Computed values

Ga<sub>5</sub>P<sub>4</sub>Sb in I-4m2 was studied in LC-ωPBE, where its theoretical direct gap E<sub>g</sub>,dir equals 5.814 eV. titanium nickelide in Pnma (fixed TiIr cell) was studied in SOGGA11 (remark: doubtful: it relaxed to a cell whose proportions differ from the given one's by over 8%), where its theoretical band-gap energy equals 0.00 eV. In the lab, unstrained TiNi (austenite, Pm-3m) shows a band gap of 0 eV (metallic, no gap). Sn<sub>2</sub>InN in R3m was studied in MACE-MPA-0 (machine-learned potential), where its heat of formation equals 0.26 eV per atom. FrBa<sub>2</sub>F<sub>5</sub> in I4/mmm (fixed FrPb<sub>2</sub>F<sub>5</sub> cell) was studied in HSE06, where its theoretical direct gap E<sub>g</sub>,dir equals 7.705 eV. Within MACE-MPA-0 (machine-learned potential), Cu<sub>2</sub>FeI<sub>4</sub> in I-42m is found to have an elastic Debye temperature θ<sub>D</sub> of 141.8 K. Pb3CdS2Se2 in R3m was studied in HISS, where its theoretical direct gap E<sub>g</sub>,dir equals 1.162 eV. barium aluminum tantalate in Fm-3m was studied in CAM-B3LYP, where its theoretical direct gap E<sub>g</sub>,dir equals 8.332 eV. Within r²SCAN, Ba2ReH7 in Cm (+1.6% biaxial strain in the (001) plane) (remark: without LO-TO splitting) is found to have a maximum zone-center phonon frequency (no LO-TO splitting) of 1986 cm⁻¹. Mg<sub>2</sub>ZnO<sub>3</sub> in P-6m2 (ε<sub>biax</sub> = -1% in the (0001) plane) was studied in evGW@r2SCAN, where its theoretical band-gap energy equals 5.11 eV. Within r2SCAN+D3(BJ)-ATM+SOC, Ga<sub>3</sub>Al<sub>2</sub>As<sub>3</sub>P<sub>2</sub> in Cm ([001], [010] shear strain component = +0.75%) is found to have a theoretical band-gap energy of 1.68 eV. Within HISS, Ga3AlN3As in Cm (remark: doubtful) is found to have a theoretical band-gap energy of 0.62 eV. Na<sub>3</sub>In<sub>2</sub>GaO<sub>6</sub> in P-31m was studied in LMBJ, where its theoretical band-gap energy equals 5.01 eV. Within PET-OMat-S (machine-learned potential), V2Ni5Pd in I4/mmm is found to have a polycrystalline transverse sound velocity of 3.151 km s⁻¹ and an elastic Debye temperature θ<sub>D</sub> of 459.3 K. MoW<sub>3</sub>C<sub>4</sub> in Cm was studied in PET-OMat-S (machine-learned potential), where its polycrystalline transverse sound velocity equals 3.030 km s⁻¹ and its elastic Debye temperature θ<sub>D</sub> equals 443.1 K. YNi3Zn2 in P6/mmm (on the lattice of YNi3Cu2) was studied in LDA, where its magnetization M equals 0.00 μB per atom. Within r2SCAN+D3(BJ), BeMg<sub>3</sub>Se<sub>2</sub>Te<sub>2</sub> in Pmm2 is found to have a lowest zone-center optical phonon frequency (negative if imaginary) of 41.85 cm⁻¹, a mean high-frequency relative permittivity of 5.065 and a long-wavelength refractive index n<sub>∞</sub> averaged over polarisation directions of 2.251. Within PBEsol, LaIrH<sub>6</sub> in R-3m (ε<sub>biax</sub> = -1.2% in the (11-20) plane) (remark: without LO-TO splitting) is found to have a maximum zone-center phonon frequency (no LO-TO splitting) of 2087 cm⁻¹. Within PBEsol, Co<sub>2</sub>PdSi<sub>2</sub> in P4/mbm (remark: without LO-TO splitting) is found to have a maximum zone-center phonon frequency (no LO-TO splitting) of 427 cm⁻¹. Al<sub>2</sub>AsSb in Pmm2 was studied in PET-MAD-S 1.6 (machine-learned potential), where its heat of formation equals -0.41 eV per atom. Within r²SCAN, bismuth orthoniobate in C2 (fixed BiVO<sub>4</sub> cell) is found to have an onset energy of strong light absorption (abs. coeff. 10/μm) of 4.602 eV, a reflectance R at λ = 589 nm of 15.55 %, a 589 nm refractive index of 2.302, a k at 589 nm of 0.000, a 193 nm refractive index of 2.220 and a k at 193 nm of 1.359. Within r²SCAN, Mg<sub>4</sub>SeTe<sub>3</sub> in R3m (ε<sub>biax</sub> = -1.6% in the (0001) plane) is found to have an average volume per atom of 31.2 Å³ per atom. Within SevenNet-l3i5 (machine-learned potential), Mg2Pd3Si in R-3m is found to have an isotropic shear modulus μ (Hill approximation) of 43.54 GPa, a Young's modulus E in the Hill approximation of 116.4 GPa, an elastic stiffness c11 of 176.0 GPa, an elastic stiffness c12 of 78.16 GPa, an elastic stiffness c13 of 83.78 GPa and an elastic stiffness c33 of 234.3 GPa. Within PBEsol, AgMgInS<sub>3</sub> in Cm (remark: doubtful) is found to have a mean high-frequency relative permittivity of 6.469 and a long-wavelength refractive index n<sub>∞</sub> averaged over polarisation directions of 2.543. PNSe in P3<sub>2</sub> was studied in RPA@r2SCAN, where its heat of formation equals 0.12 eV per atom. Li<sub>2</sub>PdO<sub>3</sub> in C2/m was studied in HSE06, where its theoretical direct gap E<sub>g</sub>,dir equals 3.401 eV. In experiments on it, the band gap is 2.29 eV (UV-vis diffuse reflectance). Within HSE03, TiO in P-62m is found to have a theoretical band-gap energy of 0.00 eV. Within HSE06, CaGeF<sub>6</sub> in Fm-3m is found to have a heat of formation of -3.20 eV per atom. KAg<sub>4</sub>NBr<sub>2</sub> in R-3m was studied in r²SCAN, where its average volume per atom equals 23.3 Å³ per atom. Within r²SCAN, Ca<sub>4</sub>TeSe<sub>3</sub> in R-3m (remark: without LO-TO splitting) is found to have a maximum zone-center phonon frequency (no LO-TO splitting) of 252 cm⁻¹. RbInS<sub>2</sub> in I4/mcm was studied in optB88-vdW, where its average volume per atom equals 27.8 Å³ per atom. As measured, RbInS2 (C2/c) has a volume of 29.33 Å³/atom (diffraction). Within HSE06, Ti2NiAg in P4mm is found to have a lowest zone-center optical phonon frequency (negative if imaginary) of 136.2 cm⁻¹. NiAl<sub>4</sub> in R-3m was studied in HSE06 (remark: without LO-TO splitting), where its maximum zone-center phonon frequency (no LO-TO splitting) equals 336 cm⁻¹.